Computed values

Al2GeO5 (Cmcm, #63) by HSE06 hybrid DFT => theoretical band gap 6.04 eV
Sn4Fe2RuIrSr2 (C222, #21) by HSE06 hybrid DFT => theoretical band gap 0.00 eV
ScTlF6 (R-3, #148), +3.6% [0001] uniaxial strain, lateral dimensions fixed by M06-SX => theoretical band gap 6.75 eV
MgZrZnSn (Pmmm) by BLYP => theoretical band gap 0.00 eV
B5N3PAs (Imm2, #44), pressure: 2 GPa by mBJ => theoretical band gap 1.20 eV
Au5YAs (P4/mmm, #123), keeping the YPt5As lattice by DFT-LDA => theoretical band gap 0.00 eV
SiO2 (Cc, #9), (010) in-plane biaxial strain of -0.8% by HISS => theoretical band gap 8.57 eV; vs expt.: unstrained SiO2 (amorphous, fused silica): band gap = 9.0 eV (298 K)
CaAg5 (P6/mmm) by PBEsol+SOC => theoretical band gap 0.00 eV
Nb2BiKO6 (P4mm, #99) by HSE06 hybrid DFT => theoretical band gap 0.00 eV
Sc2Ge (P4/nmm, #129) by HSE06 hybrid DFT => theoretical band gap 0.00 eV
Sn2Ge3S2Se3 (R3m, #160) by r2SCAN+rVV10 => theoretical band gap 0.15 eV
CsK2Br3 (Immm), at 6 GPa by GW (G0W0@HSE06) => theoretical band gap 7.44 eV
Zn2AuBa (R-3m, #166) by TM => theoretical band gap 0.00 eV
SiC3 (P31m) by HSE06 hybrid DFT => theoretical band gap 2.81 eV
KN3 (P4/mmm, #123) by HSE06 hybrid DFT => theoretical band gap 4.94 eV
Rb3AsSe4 (I-43m, #217) by evGW0@PBEsol => theoretical band gap 3.40 eV
Li3CaRu2Ga6 (R3m) by HSE06 hybrid DFT => theoretical band gap 0.00 eV
In2AsN (P4/mmm, #123), pressure: 2 GPa by HSE06 hybrid DFT => theoretical band gap 0.00 eV
Sc2ZnIn (Fm-3m), on the lattice of Sc2ZnAl by HSEsol => theoretical band gap 0.00 eV
Bi2HgInP2 (Pm, #6) by HSE06 hybrid DFT => theoretical band gap 0.00 eV
Pt2Sn2S6TeSe (Cm, #8) by RS-DDH => theoretical band gap 1.21 eV
GaNaGeSeS3 (P1, #1) by r2SCAN+D3(BJ)-ATM => theoretical band gap 3.03 eV
BiNaSSe (R3m, #160) by DFT-LDA => theoretical band gap 1.16 eV
PbCsCO3F (P-6m2, #187) by DFT (PBEsol) => theoretical band gap 3.39 eV; vs expt.: band gap = 4.1 eV (experimental value quoted from Tran et al. 2014)
Fe6BSiGe (P-6, #174) by HSE06 hybrid DFT => theoretical band gap 0.00 eV
HgCdS2 (Pmn2_1, #31) by DFT (PBEsol) => theoretical band gap 0.16 eV
In2CuAg3 (Pm, #6) by HSE06 hybrid DFT => theoretical band gap 0.00 eV
Ga2SbS4 (I4/m, #87), (001) in-plane biaxial strain of +0.8% by optB86b-vdW (remark: doubtful: a missing or small moment may come from starting with too little spin, or none) => theoretical band gap 0.00 eV
AuCs3Br2 (Immm, #71) by GW (G0W0@HSE06) => theoretical band gap 5.58 eV
Pt3RhCa2 (R-3m, #166), shear strain of +2.25% between the [1-100] and [0001] directions by HSE06 hybrid DFT => theoretical band gap 0.00 eV
La2Ba2O5 (C2/m, #12), keeping the Ba2Y2O5 lattice by MVS => theoretical band gap 3.14 eV
SnCdCuAgSeS3 (P1, #1), (010) in-plane biaxial strain of -1.5% by HSE06 hybrid DFT => theoretical band gap 1.13 eV